Calculated properties

* Sn$_2$Ge$_5$Si (space group R3m), bismuth substitutional on tin (next to 4 Ge), Bi doping level: 25%: DFT (PBE) density of states N(E) averaged over approximately E$_F$ ± 0.4 eV 0.233 states/eV per atom
* (111) YPb$_3$ surface (space group Pm$\bar{3}$m), 17.0 Å thick film: DFT (PBE) mean nearest-neighbor separation 3.324 Å, separation of the film's two opposite outermost atomic planes 14.33 Å, shortest interatomic distance d$_{min}$ 3.218 Å
* GaAlNAs (space group R3m): DFT (PBE) average volume per atom 16.6 A^3/atom
* LuAgSe2 (space group P212121), (001) surface, 13.4 Å film: DFT (PBEsol) ionization energy 5.81 eV
* Sn$_2$GeSi$_5$ (space group R3m), neutral tin on the germanium site, 32 atoms per supercell, pure elements as reference: MACE-MPA-0 (machine-learned potential) defect formation enthalpy ΔH$_f$ 0.16 eV
* zinc-blende AlP (space group F-43m), (110) surface, 11.6 Å film: DFT (PBEsol) ionization energy 5.73 eV
* Li2TaNbO6 (space group R3): SevenNet-l3i5 (machine-learned potential) average volume per atom 11.0 A^3/atom
* Sn$_5$C$_4$Ge (space group Cm), neutral tin vacancy (site 5 of 5), 30-atom supercell: r2SCAN+rVV10 density of states N(E) averaged over approximately E$_F$ ± 0.4 eV 0.252 states/eV per atom
* (001) pseudobrookite magnesium dititanate surface, 15.2 Å thick film: RPBE (remark: doubtful: it includes the strain energy of another functional's geometry) surface formation energy 0.93 J/m^2
* In$_2$NAs (space group P$\bar{4}$m2), neutral arsenic self-interstitial, 32-atom supercell: RPBE density of states N(E) averaged over approximately E$_F$ ± 0.4 eV 0.099 states/eV per atom
* ZrNbC$_2$ (space group R$\bar{3}$m), neutral niobium vacancy, 28 atoms per supercell, pure elements as reference: DFT (LDA) (remark: doubtful: it includes the strain energy of another functional's geometry) defect formation enthalpy ΔH$_f$ 7.15 eV
* MgZnO$_2$ (space group P4/mmm): DFT (r2SCAN) a 3.001 Å, lattice parameter c 4.234 Å
* (010) WMo$_2$ surface (space group Fmmm), 8.9 Å thick film: DFT (r2SCAN) surface formation energy 3.17 J/m^2
* rokühnite (H$_4$FeO$_2$Cl$_2$): MS2 theoretical energy gap between occupied and unoccupied states 1.425 eV
* SRO (SrRuO$_3$) (space group Cmcm): rSCAN density of states N(E) averaged over approximately E$_F$ ± 0.4 eV 0.576 states/eV per atom
* tetragonal tungsten disilicide: DFT (PBEsol) average volume per atom 13.4 A^3/atom; vs experiment: volume = 13.48 Å³/atom (diffraction)
* B$_3$As$_2$Sb (space group P3m1), neutral arsenic vacancy (site 1 of 2), 24-atom supercell: AM05 theoretical largest gap near E$_F$ 0.553 eV, theoretical energy gap between occupied and unoccupied states 0.553 eV
* orthorhombic silicon disulfide (space group Ibam), tin substitutional on silicon, sublattice concentration 1/16: PBE+D3(BJ) substitution energy 1.39 eV
* Cs$_5$RbCl$_6$ (space group P$\bar{3}$m1), oxygen substitutional on chlorine (site 3 of 3), sublattice concentration 1/18: DFT (PBEsol) substitution energy 3.16 eV
* ScInN$_2$ (space group Pmmn): hybrid DFT (HSE06) theoretical direct gap E$_g$,dir 3.226 eV
* (110) Li$_2$ZnGe surface (space group F$\bar{4}$3m), 10.8 Å thick film: DFT (PBEsol) electron work function 3.35 eV
* PbSnSSe (space group R3m), neutral Se interstitial, 28-atom cell, from the pure elements: DFT (LDA) (remark: doubtful: it includes the strain energy of another functional's geometry) defect formation enthalpy ΔH$_f$ 1.27 eV
* GeSb$_2$Se$_2$Te$_2$ (space group R3m), atomically thin sheet, 1-layer slab: hybrid DFT (HSE06) (remark: doubtful: the step to a band edge, which was taken from another method's bands, may not hold here) conduction band minimum below the vacuum level 4.21 eV
* PdAsP (space group Cc): DFT (LDA) polycrystalline shear modulus in the Voigt-Reuss-Hill approximation 55.16 GPa, Young's modulus (Voigt–Reuss–Hill average) 142.1 GPa, highest phonon frequency at q = 0 for the cell used in the calculation 412.1 1/cm, formation energy referenced to the C2/c phases of PdAs$_2$ and PdP$_2$ 20.77 meV/atom, polycrystalline Poisson's ratio ν (Hill average) 0.288, longitudinal sound velocity v$_l$ (polycrystalline) 5.244 km s⁻¹
* (10$\bar{1}$1) CaZn$_2$As$_2$ surface (space group P$\bar{3}$m1), 9.7 Å thick film: r2SCAN+rVV10 theoretical direct gap E$_g$,dir 1.059 eV
* (11$\bar{2}$0) GaAl$_2$PAs$_2$ surface (space group P3m1), 7.9 Å thick film: DFT (PBEsol) surface formation energy 0.80 J/m^2
* HfGeSi2O8 (space group P21): PW91 (remark: doubtful: it includes the strain energy of another functional's geometry) heat of formation -2.69 eV/atom
* (11$\bar{2}$0) TaNb$_2$N$_3$ surface (space group P$\bar{6}$m2), 8.8 Å thick film: DFT (PBEsol) surface formation energy 3.30 J/m^2
* As$_4$SeS (space group P3m1), iodine substitutional on selenium (site 2 of 2), sublattice concentration 1/6: rev-vdW-DF2 a 3.719 Å, lattice parameter c 22.12 Å, average distance from the impurity site to the 3 nearest atoms 3.056 Å, relative variation of the volume per atom 3.112 %
* silicon (Si) (space group P$\bar{1}$), substitutional gallium impurity (site 1 of 4), sublattice concentration 1/32: DFT (PBEsol) a 3.845 Å, unit cell dimension b 6.324 Å, lattice parameter c 7.173 Å, relative variation of the volume per atom 0.280 %
* Hf$_2$Se$_3$S, atomically thin sheet: vdW-DF-cx conduction band minimum below the vacuum level 5.14 eV
* double perovskite Ba$_2$CaOsO$_6$: DFT (LDA) a 8.236 Å; vs experiment: a = 8.362 Å (B-site ordered cubic double perovskite, powder, 280 K, Rietveld refinement)